Calculated properties

At the HSE06@PBE level, an atomically thin sheet of monoclinic indium monoselenide (number of layers: 1) shows a conduction band minimum below the vacuum level of 3.44 eV. In the lab, InSe (layered, R3m) shows an electron affinity of 4.45 eV (few layers).

At the HSE06@PBE level, the (10-10) surface of wurtzite AlAs [P63mc] (7.0 Å film) shows a conduction band minimum below the vacuum level of 3.46 eV. Experimentally, AlAs (F-43m) has an electron affinity of 3.5 eV (approximate value).

At the PBEsol+D3(BJ) level, an atomically thin sheet of InGaSe2 [P3m1] (number of layers: 1) (remark: doubtful) shows a conduction band minimum below the vacuum level of 4.11 eV.

At the HSE03 level, the (001) facet of GeSiO4 [P2/c] (4.7 Å thick) shows a conduction band minimum below the vacuum level of 3.87 eV.

At the HSE06 hybrid DFT level, a (010) thin film of ScInN2 (approx. thickness 9 Å, Y instead of the outermost Sc) shows a conduction band minimum below the vacuum level of 1.73 eV.

According to PBE+D3(BJ), an atomically thin sheet of antimony trisulfide [Pnma] (2-layer slab) has a conduction band minimum below the vacuum level of 4.13 eV.

At the DFT (PBEsol) level, the (010) surface of BeZnSTe [Cm] (7.7 Å film) shows a conduction band minimum below the vacuum level of 3.47 eV.

At the DFT-LDA level, the (010) facet of TiSnO4 [Cmmm] (6.7 Å thick) shows a conduction band minimum below the vacuum level of 5.38 eV.